Computed values

Q: What does r²SCAN give for PSeY2 in P4/mmm?
A: The minimum over directions of the r2SCAN phonon-limited resistivity ρ at 300 K is 16.86 μΩ-cm, the r2SCAN electrical resistivity anisotropy ratio (max/min) is 1.04, the phonon contribution to the resistivity at 77 K (Ziman formula, r2SCAN meta-GGA) is 2.49 μΩ-cm, the r2SCAN relative temperature coefficient of the electron-phonon resistivity, d(ln ρ)/dT, at 300 K is 0.367 % per K, the Drude momentum relaxation time at T = 300 K calculated with r²SCAN is 11.3 fs and the ħω_p (r²SCAN) is 5.00 eV.

Task: estimate the phonons alone in r²SCAN, at 300 K result for Ag2LaSi2 in I4/mmm.
Answer: electronic mean free path ℓ at T = 300 K calculated with r²SCAN 15.2 nm

Task: estimate the r²SCAN+rVV10 result for Al8Cd3Te16Zn in P-4.
Answer: ΔH_f -0.55 eV per atom

Q: What does G₀W₀@r²SCAN give for BCNa in P63/mmc?
A: The minimum over k of E_c(k) − E_v(k) in r2SCAN-based G0W0 is 2.11 eV and the difference between the direct and fundamental band gaps (G0W0 from r2SCAN) is 0.14 eV.

Q: What does r²SCAN with spin-orbit coupling give for PtSiY in P-6m2?
A: The average spin splitting at the Fermi level (r2SCAN) is 161 meV.

Task: estimate the r²SCAN result for GeTe4Zr in Cmc21.
Answer: volume per atom 31.4 Å³/atom
In the lab, it shows a volume of 29.04 Å³/atom (150 K, diffraction).

Task: estimate the PBEsol result for Au2BaCa in Pmmn.
Answer: phonon contribution to the resistivity at T = 300 K along the best-conducting axis 16.20 μΩ-cm, ratio of the resistivity along the least conductive direction to that along the most conductive 3.33, electron-phonon resistivity at 77 K in the Ziman approximation 5.19 μΩ-cm, temperature coefficient of the phonon-limited resistivity at 300 K 0.34 % per K, electron momentum relaxation time at 300 K (Drude model) 15.3 fs and PBEsol plasma energy 3.69 eV

Task: estimate the r²SCAN result for BaCaO4Si in P3m1.
Answer: calculated smallest direct band-gap energy E_g,dir 5.20 eV

Task: estimate the PBEsol result for Al2RuTc in Fm-3m.
Answer: volume per atom 13.5 Å³/atom

Task: estimate the r²SCAN result for O4Pd3Tl in Fm-3m (remark: without LO-TO splitting).
Answer: ω_max(Γ) 607 cm-1

Task: estimate the DD-r²SCANH with spin-orbit coupling result for Cs3VO4 in Imm2.
Answer: lowest direct band-to-band transition energy minus band gap in DD-r2SCANH 0.00 eV

Q: What does PBEsol, Reuss's bound at 300 K give for Gd3B2N3 in Cmmm?
A: The Reuss-averaged bulk modulus at 300 K (PBEsol) is 161.3 GPa.